[HSE] HfZrNiS₄ (Cm), +2% biaxial strain in the (001) plane: calculated minimum vertical band gap = 0.978 eV, strain energy = 7.147 meV per atom, mean in-plane stress σ∥ (positive = tensile) = 2.885 GPa
[HSE] MgHgZn2Se4 (P-4m2), -4.5% biaxial strain in the (001) plane: calculated minimum vertical band gap = 1.612 eV, strain energy = 21.40 meV per atom, mean in-plane stress σ∥ (positive = tensile) = -3.127 GPa
[GW (G₀W₀@LDA)] HfO2 (Pmn21), +3.38% shear strain between [100] and [010]: calculated minimum vertical band gap = 5.925 eV; vs experiment: unstrained HfO2 (monoclinic, P21/c): smallest direct gap = 5.61 eV (powder, 300 K, diffuse reflectance)
[HSE] NaCuInGaTe₄ (I-4), on the lattice of AgCuInGaTe4: calculated minimum vertical band gap = 1.587 eV
[PBEsol+D3(BJ)] burnt lime (Cmcm): calculated minimum vertical band gap = 3.532 eV; vs experiment: CaO (phase not stated): smallest direct gap = 6.93 eV (85 K, from exciton states)
[HISS+SOC] CsH₂As (C2): calculated minimum vertical band gap = 2.918 eV
[DD-RSH-CAM] CsGaSbH (P3m1): calculated minimum vertical band gap = 1.220 eV
[r²SCAN+D3(BJ)] TeI₃ (Cm), on the lattice of TeBr3: calculated minimum vertical band gap = 1.129 eV
[LAK] CsScS2 (R-3m): calculated minimum vertical band gap = 2.969 eV
[mBJ] BeCdGeS₃O (P1), +1% biaxial strain in the (010) plane: calculated minimum vertical band gap = 3.369 eV
[HSE] stannite CZGeS, on the lattice of Cu2ZnSnS4: calculated minimum vertical band gap = 1.377 eV; vs experiment: unstrained Cu2ZnGeS4 (stannite, I-42m): band gap = 2.25 eV (300 K, direct)
[DD-r²SCANH] ordered Cd₀.₂Mg₀.₈O (I-4m2): calculated minimum vertical band gap = 4.875 eV